In the lab, AlScO3 (orthorhombic perovskite, Pnma) shows a bulk modulus of 232 GPa (298 K). Within SevenNet-0 (machine-learned potential), AlScO3 in R3 (R3-ordered, unlike-pair fraction 50%) is found to have a bulk modulus B of 195 GPa.
Pb2W in P6422 was studied in PBE, where its bulk modulus B equals 92 GPa.
Ni3PtGeSi3 in Pm was studied in PET-OMat-S (machine-learned potential), where its bulk modulus B equals 157 GPa.
Within AM05, Zn3SeTe2 in P3m1 is found to have a bulk modulus B of 51 GPa.
Within MACE-MPA-0 (machine-learned potential), Ni6MoW in P-6m2 is found to have a bulk modulus B of 210 GPa.
When Te (P3121) is measured, the bulk modulus is 23 GPa (298 K). trigonal Te in P3121 was studied in optB88-vdW, where its bulk modulus B equals 27 GPa.
Ni6PtCo in P4/mmm was studied in SevenNet-l3i5 (machine-learned potential), where its bulk modulus B equals 233 GPa.
Within LDA, antiperovskite AlSc3N is found to have a bulk modulus B of 123 GPa.
Within SevenNet-l3i5 (machine-learned potential), Pb2CGe in Cm is found to have a bulk modulus B of 45 GPa.
Within PET-MAD-S 1.6 (machine-learned potential), TeMoO6 in P4/mmm is found to have a bulk modulus B of 201 GPa.
LaMn2Ag3 in P6/mmm was studied in MACE-MPA-0 (machine-learned potential), where its bulk modulus B equals 70 GPa.
In experiments on LaH2 (Fm-3m), the bulk modulus is 66.7 GPa (at room temperature, by high-pressure x-ray diffraction). fluorite-type LaH2 in Fm-3m was studied in PW91, where its bulk modulus B equals 62 GPa.
Zn4SSe2Te in P3m1 was studied in SevenNet-0 (machine-learned potential), where its bulk modulus B equals 55 GPa.
ReSSe in R3m was studied in optB88-vdW, where its bulk modulus B equals 42 GPa.
Hf2CaBaO6 in Pm was studied in MACE-MPA-0 (machine-learned potential) (remark: doubtful), where its bulk modulus B equals 142 GPa.
Within PBEsol, GaSc3As4 in P3m1 is found to have a bulk modulus B of 61 GPa.
Ru2NiSi6 in I4/mmm was studied in PBEsol, where its bulk modulus B equals 176 GPa.
Experiment gives CdTe (F-43m) a bulk modulus of 42.4 GPa. Within PET-OMat-S (machine-learned potential), hexagonal CdTe is found to have a bulk modulus B of 32 GPa.
In4PAsSb2 in P3m1 was studied in PBEsol, where its bulk modulus B equals 50 GPa.
Al2Li2Se3Te in C2 was studied in PET-MAD-S 1.6+D3(BJ) (machine-learned potential), where its bulk modulus B equals 38 GPa.
Within PET-OMat-S (machine-learned potential), MoTa2CN2 in Amm2 is found to have a bulk modulus B of 304 GPa.
WTiCN in R3m was studied in PET-OMat-S (machine-learned potential), where its bulk modulus B equals 294 GPa.
Within GFN1-xTB (tight binding), AlGa3As4 in P-4m2 is found to have a bulk modulus B of 51 GPa.
Within PBE, SrBaOS in P4/mmm is found to have a bulk modulus B of 53 GPa.